DFT results

[MACE-MPA-0 (machine-learned potential)] CuAu-ordered GaInSb2 (P-4m2): cell volume per atom = 32.9 Å³ per atom
[PBE+D3(BJ)] InVN2Cl2 (Cm): cell volume per atom = 18.8 Å³ per atom
[r2SCAN meta-GGA] rhombohedral AlRu8Ta3 (R3m, rhombohedral): cell volume per atom = 15.2 Å³ per atom
[r2SCAN meta-GGA] rock-salt LaAs (Fm-3m): cell volume per atom = 29.8 Å³ per atom [experiment: volume 29.09 Å³/atom (diffraction)]
[DFT (PBEsol)] tetragonal ZnKNaO2 (I4mm, tetragonal), at 7.5 GPa: cell volume per atom = 15.0 Å³ per atom [experiment: ZnKNaO2 (P21/c) at ambient pressure: volume 15.13 Å³/atom (diffraction)]
[PET-OMat-S (machine-learned potential)] monoclinic In8Ag3Ni (C2, monoclinic), under uniaxial strain of +1% in the [001] direction: cell volume per atom = 22.2 Å³ per atom
[SevenNet-l3i5 (machine-learned potential)] cubic platinum manganese (Pm-3m, cubic) (remark: not the ground state): cell volume per atom = 15.3 Å³ per atom [experiment: MnPt (P4/mmm): volume 14.66 Å³/atom (diffraction)]
[MEAM (force field)] PtCu (P4mm), -4.5% uniaxial strain along [100]: cell volume per atom = 13.4 Å³ per atom
[r2SCAN meta-GGA] cubic Au7Fe (Im-3m, cubic): cell volume per atom = 17.1 Å³ per atom
[DFT (PBE)] monoclinic SnCu2O3 (Cc, monoclinic): cell volume per atom = 14.7 Å³ per atom
[DFT (PBE)] rhombohedral Li7SbO6 (R3, rhombohedral): cell volume per atom = 9.5 Å³ per atom [experiment: volume 9.05 Å³/atom (diffraction)]
[r2SCAN meta-GGA] monoclinic Sn2Si2CGe3 (Pm, monoclinic): cell volume per atom = 21.4 Å³ per atom
[DFT (PBE)] hexagonal Mn5Si3 (P63/mcm): cell volume per atom = 12.4 Å³ per atom [experiment: volume 12.44 Å³/atom (diffraction)]
[DFT (PBE)] YLuAl2O6 (P-3m1), +0.8% biaxial strain in the (10-10) plane: cell volume per atom = 11.9 Å³ per atom
[DFT (PBEsol)] CaIn2Al2 (Imm2): cell volume per atom = 23.9 Å³ per atom
[MACE-MPA-0 (machine-learned potential)] cubic ordered Ga0.25Al0.75N (P-43m, cubic): cell volume per atom = 10.9 Å³ per atom
[DFT (PBEsol)] Si2C3 (R3m): cell volume per atom = 9.4 Å³ per atom
[MACE-MPA-0 (machine-learned potential)] cubic lead titanate (Pm-3m, cubic), at 12 GPa: cell volume per atom = 11.8 Å³ per atom [experiment: PbTiO3 (P4mm) at ambient pressure: volume 12.66 Å³/atom (90 K, diffraction)]
[PBE+D3(BJ)] wurtzite magnesium oxide (P63mc, hexagonal), under uniaxial strain of -1.6% in the [1-100] direction: cell volume per atom = 12.2 Å³ per atom [experiment: unstrained MgO (Fm-3m): volume 9.34 Å³/atom (296 K, diffraction)]
[LAK] rock-salt HfN (Fm-3m): cell volume per atom = 11.8 Å³ per atom [experiment: volume 11.53 Å³/atom (diffraction)]
[DFT (PBE)] SnHg3Se2Te2 (C2/m): cell volume per atom = 27.9 Å³ per atom
[LAK] gamma-SnF2 (P41212): cell volume per atom = 18.0 Å³ per atom [experiment: SnF2 (P212121): volume 18.11 Å³/atom (diffraction)]
[r2SCAN meta-GGA] rhombohedral Al2NP (R3m, rhombohedral), under uniaxial strain of +0.8% in the [1-100] direction: cell volume per atom = 15.1 Å³ per atom
[PW91] cubic SnSTe (F-43m, cubic): cell volume per atom = 29.7 Å³ per atom
[PET-OMAD-S (machine-learned potential)] tetragonal HgLiNaTe2 (P-4m2, tetragonal): cell volume per atom = 30.2 Å³ per atom
[PBE+U] orthorhombic V2Mn2CaO7 (Cmc21, orthorhombic): cell volume per atom = 11.2 Å³ per atom
[optB88-vdW] orthorhombic Nb3CB2 (Amm2, orthorhombic): cell volume per atom = 12.3 Å³ per atom
[PET-OMat-S (machine-learned potential)] orthorhombic NiRuGe2 (Pmc21, orthorhombic), (001)-plane biaxial strain: +2.4%: cell volume per atom = 14.7 Å³ per atom
[PBE+D3(BJ)] monoclinic Sb4SSeTe4 (C2/m, monoclinic): cell volume per atom = 29.2 Å³ per atom
[PBE+D3(BJ)] monoclinic BiSb3SeTe5 (Cm, monoclinic): cell volume per atom = 30.5 Å³ per atom
[DFT (PBE)] InGaAsSb (P2221): cell volume per atom = 29.7 Å³ per atom
[PET-OMat-S+D3(BJ) (machine-learned potential)] trigonal calcium nitride hydride (P-3m1, trigonal): cell volume per atom = 15.7 Å³ per atom [experiment: Ca2NH (Fd-3m): volume 16.28 Å³/atom (293 K, diffraction)]